Calculated properties

## Sr<sub>2</sub>RuAgN (P4/mmm)
r2SCAN results
phonon contribution to the basal-plane electrical resistivity at 300 K: 37.10 uOhm cm
phonon-limited resistivity along the c axis at 300 K: 3.979 uOhm cm
λ<sub>ep</sub>: 0.169
electron MFP at 300 K: 16.94 nm

## LaPtNiGa (R3m)
r2SCAN results
phonon contribution to the basal-plane electrical resistivity at 300 K: 20.41 uOhm cm
phonon-limited resistivity along the c axis at 300 K: 48.05 uOhm cm
λ<sub>ep</sub>: 0.619
electron MFP at 300 K: 4.866 nm

## Ti<sub>3</sub>Al (trititanium aluminide) (I4/mmm)
r2SCAN results
phonon contribution to the basal-plane electrical resistivity at 300 K: 37.32 uOhm cm
phonon-limited resistivity along the c axis at 300 K: 100.6 uOhm cm
λ<sub>ep</sub>: 0.418
electron MFP at 300 K: 3.283 nm
observed: Ti3Al (P63/mmc): resistivity = 118 μΩ cm (295 K), resistivity = 210 μΩ cm

## YZr3Al8 (R3m)
r2SCAN results
remark: doubtful
phonon contribution to the basal-plane electrical resistivity at 300 K: 35.47 uOhm cm
phonon-limited resistivity along the c axis at 300 K: 32.45 uOhm cm
λ<sub>ep</sub>: 0.134
electron MFP at 300 K: 10.04 nm

## NiCu<sub>5</sub> (P-6m2)
PBEsol results
phonon contribution to the basal-plane electrical resistivity at 300 K: 2.529 uOhm cm
phonon-limited resistivity along the c axis at 300 K: 3.879 uOhm cm
λ<sub>ep</sub>: 0.125
electron MFP at 300 K: 28.41 nm

## Y<sub>2</sub>AsTe (R-3m)
r2SCAN results
phonon contribution to the basal-plane electrical resistivity at 300 K: 21.34 uOhm cm
phonon-limited resistivity along the c axis at 300 K: 40.25 uOhm cm
λ<sub>ep</sub>: 0.303
electron MFP at 300 K: 8.376 nm

## Mg5In (R32)
PBEsol results
phonon contribution to the basal-plane electrical resistivity at 300 K: 9.227 uOhm cm
phonon-limited resistivity along the c axis at 300 K: 6.817 uOhm cm
λ<sub>ep</sub>: 0.356
electron MFP at 300 K: 14.09 nm

## ZrTaC2 (P4mm), on the lattice of TiTaC2
r2SCAN results
phonon contribution to the basal-plane electrical resistivity at 300 K: 16.25 uOhm cm
phonon-limited resistivity along the c axis at 300 K: 12.03 uOhm cm
λ<sub>ep</sub>: 0.533
electron MFP at 300 K: 7.783 nm

## ScV<sub>2</sub>Ga<sub>4</sub> (I4/mmm)
r2SCAN results
phonon contribution to the basal-plane electrical resistivity at 300 K: 30.41 uOhm cm
phonon-limited resistivity along the c axis at 300 K: 25.55 uOhm cm
λ<sub>ep</sub>: 0.274
electron MFP at 300 K: 6.751 nm

## TiMoCAs (P-6m2), on the lattice of TiNbCAs
PBEsol results
phonon contribution to the basal-plane electrical resistivity at 300 K: 62.58 uOhm cm
phonon-limited resistivity along the c axis at 300 K: 46.84 uOhm cm
λ<sub>ep</sub>: 0.664
electron MFP at 300 K: 3.196 nm

## Ba<sub>2</sub>SrCaCu (P4/mmm)
r2SCAN results
phonon contribution to the basal-plane electrical resistivity at 300 K: 47.44 uOhm cm
phonon-limited resistivity along the c axis at 300 K: 50.41 uOhm cm
λ<sub>ep</sub>: 0.250
electron MFP at 300 K: 8.540 nm

## Ti<sub>2</sub>AlN (R3m)
PBEsol results
phonon contribution to the basal-plane electrical resistivity at 300 K: 14.67 uOhm cm
phonon-limited resistivity along the c axis at 300 K: 33.67 uOhm cm
λ<sub>ep</sub>: 0.258
electron MFP at 300 K: 8.346 nm
observed: Ti2AlN (P63/mmc): resistivity = 39 μΩ cm (295 K)